Computed values

When tetragonal Mg4Ag3In [No. 123] is calculated with vdW-DF-C09, the volume is 18.8 Å³ per atom.
We ran PET-OMat-S (machine-learned potential) on tetragonal TaNi [No. 129] and found that its bulk modulus is 204 GPa.
When orthorhombic HCl [No. 36] (1 GPa) is calculated with LDA (remark: without LO-TO splitting), the highest zone-center phonon is 1760 cm⁻¹. When HCl (Cmc21) at ambient pressure is measured, the highest zone-centre phonon is 2748 cm⁻¹ (77 K, vibrational spectroscopy).
We ran HSE06 on Ag2Ga2STe3 [C2] (at 4.5 GPa) and found that its theoretical band gap is 1.70 eV.
We ran PBEsol on NbNi5 [F-43m] (at 6 GPa) and found that its volume is 11.2 Å³ per atom.
When monoclinic Y2SiGeO7 [No. 11] is calculated with r²SCAN, the volume is 13.2 Å³ per atom.
When CdZnSSe [P3m1] is calculated with PBEsol, the formation energy is -0.66 eV per atom.
We ran rev-vdW-DF2 on rhombohedral RbK2LaBr6 [No. 146] and found that its theoretical band gap is 4.49 eV.
We ran GW (G0W0@r²SCAN) on monoclinic AgHg2AlSe3S [No. 8] and found that its theoretical band gap is 1.03 eV.
When tetragonal HfAlS [No. 129] is calculated with rev-vdW-DF2, the theoretical band gap is 0.00 eV.
When Ti4ZnInO2 [P-6m2] (+2.4% biaxial strain in the (10-10) plane) is calculated with WC, the density of states within about 0.2 eV of the Fermi level is 0.733 states/eV per atom.
We ran rMS-RPBEl on hexagonal PdTe and found that its resistivity times mean free path, ρλ (in the basal plane) is 11.63 10⁻¹⁶ Ω m² and its resistivity times mean free path, ρλ (along c) is 6.784 10⁻¹⁶ Ω m².
We ran PBEsol on Ba2SrCdS4 [P2/m] and found that its transverse speed of sound in a polycrystal is 2.193 km/s and its elastic Debye temperature is 243.1 K.
We ran PET-OMat-S (machine-learned potential) on cubic HfPdCu4 [No. 216] and found that its volume is 13.6 Å³ per atom.
We ran PBEsol on ScPt3Al2 [P4/mmm] and found that its density of states within about 0.2 eV of the Fermi level is 0.435 states/eV per atom, its Drude plasma energy (mean over directions) is 6.282 eV, its Drude plasma energy (in the basal plane) is 6.896 eV, its Drude plasma energy (along c) is 4.825 eV, its resistivity times mean free path, ρλ (mean over directions) is 9.890 10⁻¹⁶ Ω m² and its resistivity times mean free path, ρλ (in the basal plane) is 7.946 10⁻¹⁶ Ω m².
We ran PBEsol on hexagonal SrO [No. 194] and found that its mean lattice thermal conductivity at 300 K is 8.068 W/(m K), its lattice thermal conductivity across the c axis at 300 K is 7.688 W/(m K), its lattice thermal conductivity along the c axis at 300 K is 8.828 W/(m K) and its mean lattice thermal conductivity at 300 K with a single isotope of each element is 8.091 W/(m K). In the lab, SrO (Fm-3m) shows a thermal conductivity of 10 W/(m K) (300 K). In the lab, SrO (rocksalt, Fm-3m) shows a thermal conductivity of 11 W/(m K) (270 K).
When trigonal HgBe2SSe2 [No. 156] is calculated with PET-MAD-S 1.6 (machine-learned potential), the volume is 19.8 Å³ per atom.
We ran GFN1-xTB (tight binding) on hexagonal TiO [No. 187] and found that its volume is 10.3 Å³ per atom. In the lab, TiO (Fm-3m) shows a volume of 9.11 Å³/atom (diffraction).
We ran r²SCAN+rVV10 on hexagonal NaAuF2 [No. 194] and found that its electron effective mass is 0.65 electron masses.
When Sc2O2Se [P-3m1] (-3% uniaxial strain along [0001], other dimensions held) is calculated with MS-PBEl, the theoretical band gap is 1.83 eV.
We ran HSE06 on monoclinic Hg2Mn2S3Te [No. 6] and found that its theoretical band gap is 0.68 eV.
We ran PBEsol on rhombohedral BeZn4SSe4 [No. 160] and found that its bulk modulus is 70 GPa.
When Ga3BN4 [Cm] is calculated with PBEsol, the highest zone-centre vibration of the computed cell is 822.1 cm⁻¹.
When ZrTaPt [P4/nmm] is calculated with PET-OMat-S (machine-learned potential), the shear modulus (Hill average) is 40.10 GPa, the Young's modulus (Hill average) is 110.4 GPa, the elastic constant C11 is 208.3 GPa, the elastic constant C12 is 139.8 GPa, the elastic constant C13 is 134.6 GPa and the elastic constant C33 is 149.4 GPa.